Simulation summary

Formula  Symmetry  System  experiment  Method  Average volume per atom [A^3/atom]
rutile SnO2  P42/mnm  +1% biaxial strain in the (100) plane  unstrained SnO2 (P42/mnm): volume = 11.91 Å³/atom (diffraction)  PET-OMAD-S+D3(BJ) (machine-learned potential)  12
cadmium aluminum bismuth telluride CdAlBiTe  R3m  -  -  mBEEF  34